{"compound": "Ti5Pd4P4", "space_group": "I4/m", "method": "r2SCAN", "G [GPa]": 76, "Young modulus [GPa]": 199}
{"compound": "β-Zn2V2O7 (110)", "method": "r2SCAN", "ionization potential [eV]": 7.68}
{"compound": "triclinic TiV5 (211)", "space_group": "P-1, #2", "method": "PBEsol", "surface energy [J m-2]": 2.54}
{"compound": "Hf3ZrO8", "space_group": "I-42m", "method": "the RPA on formation and cohesion (on r²SCAN's orbitals)", "atomisation energy per atom within the random phase approximation (RPA) [eV/atom]": 7.43}
{"compound": "monoclinic VO2 (60-1)", "space_group": "C2, #5", "method": "r2SCAN", "workfunction [eV]": 4.99, "experiment": "VO2 (P21/c): work function 4.81 eV"}
{"compound": "CaLa2Ag4Al7", "space_group": "Immm", "method": "r2SCAN", "density [g/cc]": 5.33, "cohesive energy (E_coh) [eV/atom]": 3.69, "N(E_F) [per eV per atom]": 0.344}
{"compound": "rhombohedral Ca3Mg2Ni13", "space_group": "R-3m, #166", "method": "r2SCAN", "V/N [A^3/atom]": 13.8}
{"compound": "thortveitite-type Y2Si2O7", "method": "r²SCAN+rVV10", "heat of formation [eV/atom]": -3.55}
{"compound": "orthorhombic BaFe2O4", "space_group": "Cmc21, #36", "method": "r²SCAN+U, by a search for non-collinear orders", "net magnetic moment (non-collinear calculation) [μB per formula unit]": 0.00}
{"compound": "CdI2-type ZrSe2", "method": "an optimally tuned hybrid with spin-orbit coupling", "calculated energy gap [eV]": 0.91, "experiment": "band gap 1.18 eV"}
{"compound": "layered LiRhO2", "space_group": "R-3m", "system": "(0001) surface", "method": "r2SCAN", "remark": "may be polar", "surface energy [J m-2]": 1.97}
{"compound": "tetragonal TiCuSiAs", "space_group": "P4/nmm, #129", "method": "optB86b-vdW", "heat of formation [eV/atom]": -0.49}
{"compound": "nantokite (CuCl)", "method": "r²SCAN+rVV10", "V/N [A^3/atom]": 18.9, "experiment": "volume 19.90 Å³/atom (diffraction)"}
{"compound": "cubic RuBe2", "space_group": "Fd-3m, #227", "method": "r2SCAN", "bulk modulus B [GPa]": 215}
{"compound": "cubic MnTe", "space_group": "F-43m, #216", "method": "HSE06", "calculated E_g (direct) [eV]": 2.79, "calculated E_g^SOC [eV]": 2.65, "experiment": "MnTe (zincblende, F-43m): band gap 3.18 eV (film, 10 K), band gap 3.2 eV (film, s-p bandgap, MBE epilayer, optical reflectance)"}
{"compound": "tetragonal TbIrIn5", "space_group": "P4/mmm, #123", "method": "r2SCAN", "remark": "4f levels left out", "calculated energy gap [eV]": 0.00}
{"compound": "triclinic NaLi2BP2O8", "space_group": "P-1, #2", "method": "derived from diffusion Monte Carlo on cohesion (with LDA's fixed nodes) and from the RPA on formation and cohesion (on r²SCAN's orbitals)", "RPA underestimation of the cohesive energy [eV/atom]": 0.24}
{"compound": "rhombohedral YBO3", "space_group": "R-3c, #167", "method": "r2SCAN", "density [g/cc]": 4.13, "cohesive energy (E_coh) [eV/atom]": 7.11}
{"compound": "tetragonal TiV2O6", "space_group": "P42/mnm, #136", "method": "r²SCAN+U", "heat of formation [eV/atom]": -2.73}
{"compound": "tetragonal CsK2CoO2", "space_group": "I4/mmm, #139", "method": "r2SCAN", "magnetization M [Bohr magnetons per atom]": 0.00}
{"compound": "BaMg2Sb2", "space_group": "P-3m1", "method": "diffusion Monte Carlo on cohesion (with LDA's fixed nodes)", "E_coh (DMC) [eV/atom]": 3.00}
{"compound": "HgFe2O4", "space_group": "Fd-3m", "method": "HSE06", "largest atom-resolved magnetic moment [μ_B]": 4.06, "saturation magnetic polarisation J_s [T]": 0.00, "ferromagnetic stabilization energy relative to the lowest competing magnetic order [meV per magnetic atom]": -18}
{"compound": "tetragonal Sr3Ti2O6", "space_group": "I4/mmm, #139", "method": "r2SCAN", "density [g/cc]": 4.92, "signed distance to the hull of all other phases (positive above) [meV/atom]": 49, "cohesive energy (E_coh) [eV/atom]": 6.04, "N(E_F) [per eV per atom]": 0.27}
{"compound": "rhombohedral LiSbSe2", "space_group": "R-3m, #166", "method": "r2SCAN", "V/N [A^3/atom]": 23.2}
{"compound": "rhombohedral Sb2Se3", "method": "r²SCAN+rVV10", "magnetization M [Bohr magnetons per atom]": 0.00}
{"compound": "monoclinic Ag3V4O12", "space_group": "C2, #5", "method": "r²SCAN+U", "magnetization M [Bohr magnetons per atom]": 0.05}
{"compound": "tetragonal HfSiS", "space_group": "P4/nmm, #129", "method": "r2SCAN", "heat of formation [eV/atom]": -1.28}
{"compound": "B2 RuGa", "method": "r2SCAN", "G [GPa]": 103, "Young modulus [GPa]": 269}
{"compound": "tetragonal Fe5Ni2 (105)", "space_group": "I4/mmm, #139", "method": "r2SCAN", "surface energy [J m-2]": 2.42}
{"compound": "tetragonal Nb2MnB2", "space_group": "P4/mbm, #127", "method": "r2SCAN", "largest atom-resolved magnetic moment [μ_B]": 2.33, "saturation magnetic polarisation J_s [T]": 0.00, "modulus of the electron spin polarization P(E_F) [%]": 0.00, "ferromagnetic stabilization energy relative to the lowest competing magnetic order [meV per magnetic atom]": -14}
{"compound": "scheelite-type CaWO4", "method": "the RPA on formation and cohesion (on r²SCAN's orbitals)", "atomisation energy per atom within the random phase approximation (RPA) [eV/atom]": 6.09, "RPA formation energy [eV/atom]": -2.79, "experiment": "formation enthalpy -1645.2 kJ/mol, or -2.8418 eV/atom (single crystal, 298 K)"}
{"compound": "trigonal Y6MgSi2Se14", "space_group": "P3, #143", "method": "r2SCAN", "bulk modulus B [GPa]": 56}